DFT results

Q: What does optB88-vdW give for ilmenite NiTiO3 [R-3] (remark: not the ground state)?
A: The magnetic moment is 0.4 μB per atom.
In experiments on it, the saturation moment per atom is 0.446 μB (in a saturating field, 1.5 K, pulsed-field magnetisation).

Task: estimate the PBEsol on HSE06 bands + SOC result for Mg2Si [No. 225].
Answer: electron mobility at 300 K (mean over directions) 551.3 cm²/(V s), electron mobility at 300 K (in the strained plane, on average) 551.3 cm²/(V s), electron mobility at 300 K (normal to the strained plane) 551.3 cm²/(V s), hole mobility at 300 K (mean over directions) 167.8 cm²/(V s), hole mobility at 300 K (in the strained plane, on average) 167.8 cm²/(V s) and hole mobility at 300 K (normal to the strained plane) 167.8 cm²/(V s)
Measurements on it find an electron mobility of 400 cm²/(V s) (antifluorite) and a hole mobility of 70 cm²/(V s) (antifluorite, 298 K).

Q: What does MGGAC give for BrNSn [No. 129] (remark: doubtful)?
A: The density of states within about 0.2 eV of the Fermi level is 0.350 states/eV per atom.

Q: What does GW (G₀W₀@r2SCAN) give for Ag2BiBr3Cl3Na [No. 1]?
A: The calculated band gap is 4.2 eV.

Task: estimate the DFT-PBEsol result for AsNb2P [No. 160] (remark: without LO-TO splitting).
Answer: highest zone-center phonon 386 cm⁻¹

Task: estimate the MACE-MPA-0 (machine-learned potential) result for TiPtHg [P4/nmm] (+3.6% shear strain between [100] and [001]) (remark: without LO-TO splitting).
Answer: highest zone-center phonon 190 cm⁻¹

Task: estimate the DFT (LDA) result for Al2AsGaP2 [No. 44].
Answer: volume 21 Å³ per atom

Task: estimate the mBEEF result for C4NbTa2W3 [No. 6] (remark: doubtful: it includes the strain energy of another functional's geometry).
Answer: formation energy -0.3 eV per atom

Q: What does DFT-HSE06 give for VMoF6 [R-3]?
A: The volume is 14 Å³ per atom.

Task: estimate the DFT-r2SCAN result for Cu2SnS3 [Imm2] (at 6 GPa).
Answer: volume 19 Å³ per atom
Experimentally, Cu2SnS3 (Cc) at ambient pressure has a volume of 20.06 Å³/atom (293 K, diffraction).

Q: What does MACE-MPA-0 (machine-learned potential) give for GaMgRu [No. 47] (under biaxial strain of +2.4% in the (100) plane, other dimensions fixed)?
A: The energy relative to the unstrained cell is 12.66 meV/atom and the mean in-plane stress, positive in tension is 4.278 GPa.

Task: estimate the DFT-HSE06 result for BrCsF2 [No. 166] (under biaxial strain of +1.5% in the (0001) plane, other dimensions fixed).
Answer: calculated smallest direct gap 4.902 eV